Computed values

- SnPbO3 (space group Amm2, #38), (001)-plane biaxial strain: -1.2%: DFT-HSE06 theoretical energy band gap 3.10 eV [experimental value: unstrained SnPbO3 (Fd-3m): band gap = 2.8 eV (powder, UV-vis diffuse reflectance)]
- Mn2CoAuP2 (space group Pmn21, #31): DFT-PBE theoretical energy band gap 0.00 eV
- Mg5Se2Te3 (space group C2/m), +2.25% shear strain between [100] and [010]: DFT-PBEsol theoretical energy band gap 0.76 eV
- WTe2, sheet: DFT-PBE theoretical energy band gap 0.00 eV
- Sc3GaO6 (space group R32, #155), R32 site ordering, fraction of unlike pairs = 38%: vdW-DF-cx theoretical energy band gap 4.28 eV
- wurtzite gallium nitride: r2SCAN+D4 theoretical energy band gap 2.42 eV [experimental value: band gap = 3.4 eV (bulk)]
- Ga4PAs3 (space group I-42m): PBE0 theoretical energy band gap 1.82 eV [experimental value: Ga4PAs3 (alloy, F-43m): band gap = 1.72 eV (film, photoluminescence)]
- ScYN2 (space group P2/m, #10): DFT-HSE06 theoretical energy band gap 0.92 eV